Calculated properties

Calculations on hexagonal Ti3Ir2In3 (10-10) (space group P-62m) (19.0 Å thick) with HSE06 yield a calculated Eg of 0.00 eV.
Calculations on monoclinic K2AgAuS2 (010) (space group C2/m) (12.6 Å thick) with HISS yield a calculated Eg of 3.42 eV.
With HISS, we obtain for the (010) surface of monoclinic strontium tungsten oxide (SrWO4) (space group P2/c) (11.6 Å thick) a calculated Eg of 6.18 eV.
Calculations on orthorhombic Ca5Ga2N4 (space group Cmce) with WC yield a calculated Eg of 0.00 eV.
With PBEsol, we obtain for hexagonal ZrNiGe (10-10) (space group P63mc) (14.1 Å thick) a calculated Eg of 0.00 eV.
Calculations on cubic Ti2WAl (110) (space group Fm-3m) (4.5 Å thick) with HSE12 yield a calculated Eg of 0.00 eV.
Calculations on a thin film exposing the (100) face of barium copper sulfide fluoride (BaCuSF) (approximately 8 Å thick, with H on the outermost F sites) with PBEsol yield a calculated Eg of 1.62 eV.
Calculations on hexagonal Pd3C (space group P6322) with LDA yield a calculated Eg of 0.00 eV.
Calculations on orthorhombic YPd3Au4 (space group Immm) with HSE06 yield a calculated Eg of 0.00 eV.
With HSE06, we obtain for Hf2AlN MAX phase (10-10) (13.7 Å thick) a calculated Eg of 0.00 eV.
With PBEsol, we obtain for rhombohedral La6Al7 (10-11) (space group R-3m) (5.0 Å thick) a calculated Eg of 0.00 eV.
With PBEsol, we obtain for tetragonal Ca2MgAu (110) (space group P4/mmm) (7.6 Å thick) a calculated Eg of 0.00 eV.
Calculations on monoclinic VMo4 (010) (space group C2/m) (6.6 Å thick) with r2SCAN+SOC yield a calculated Eg of 0.00 eV.
With HSE06, we obtain for rhombohedral Sc4Pd2AgIn (10-10) (space group R-3m) (6.8 Å thick) a calculated Eg of 0.00 eV.
With r2SCAN, we obtain for a freestanding sheet of monoclinic MnPtSe4 (space group C2/m) (N = 2 layers) (remark: not the ground state) a calculated Eg of 0.00 eV.
With PBE0-1/3, we obtain for tetragonal germanium(IV) selenide (GeSe2) (space group P41212) a calculated Eg of 3.34 eV. Measurements on GeSe2 (P21/c) find a band gap of 2.74 eV (at an unstated temperature).
Calculations on a thin film exposing the (100) face of Zr2ZnIn (~11 Å thick ({110} of the parent tetragonal lattice)) with PBEsol yield a calculated Eg of 0.00 eV.
With r2SCAN, we obtain for monoclinic TiSiNbGe3 (space group C2) a calculated Eg of 0.00 eV.
Calculations on tetragonal Sc4TiIr5 (110) (space group P4/mmm) (4.4 Å thick) with HSEsol yield a calculated Eg of 0.00 eV.
Calculations on TlSe-type In0.5Ga0.5Te (100) (16.5 Å thick) with HSE06 yield a calculated Eg of 0.51 eV.
With HISS, we obtain for hexagonal MgCdZnSe3 (10-10) (space group P63mc) (7.2 Å thick) a calculated Eg of 3.02 eV.
With HSEsol, we obtain for the (11-20) surface of SnHgS2 (space group P-3m1) (10.9 Å film) a calculated Eg of 0.00 eV.
Calculations on orthorhombic HfPd8Al2 (space group Immm) with r2SCAN yield a calculated Eg of 0.00 eV.
With HSE03, we obtain for a (010) film of FePd5 (about 11 Å thick) a calculated Eg of 0.00 eV.